Compound; Symmetry; Case; lab value; Theory; Remark; Result
Cd3HgSeSTe2; No. 156; -; -; PBE0; -; calculated smallest valence-to-conduction band gap at the same k-point 1.140 eV
15R-SiC; No. 160; +0.5% equibiaxial strain in (0001); -; PET-OMat-S (machine-learned potential); -; "strain-induced change in total energy 0.932 meV/atom; mean in-plane stress σ∥ (positive = tensile) 2.817 GPa"
GaAl2N3; P3m1; P3m1 order with 33% unlike pairs; -; PBEsol; -; total-energy difference E − E(ordered P63mc) -0.048 meV/atom
Li2RuAl; No. 216; -; -; PET-MAD-S 1.6 (machine-learned potential); -; "isotropic aggregate VP 5.597 km/s; shear sound speed (polycrystalline) 2.946 km/s; θD from the mean sound velocity 413.8 K"
ZrSi2O6; C222; +1.2% biaxial strain in the (001) plane; -; rigid-ion Morse (force field); -; V/N 17.8 A^3/atom
double perovskite Ba2FeMoO6; -; -; ordered moment 4.1 μB (for Fe, 10 K, neutron powder diffraction); PBE; -; "D(E) averaged from about 0.2 eV below to about 0.2 eV above EF 0.219 states/eV per atom; degree of spin polarisation around EF -100 %; largest atomic spin magnetic moment 3.710 Bohr magnetons"
Ag3BO3; R-3c; +1.5% biaxial strain in the (0001) plane; unstrained Ag3BO3 (R-3c): volume 13.59 Å³/atom (diffraction); PET-OMAD-S (machine-learned potential); doubtful: it relaxed to a cell whose proportions differ from the given one's by over 8%; V/N 13.1 A^3/atom
TiNb2Mo5; No. 8; -; -; PBE; -; V/N 16.3 A^3/atom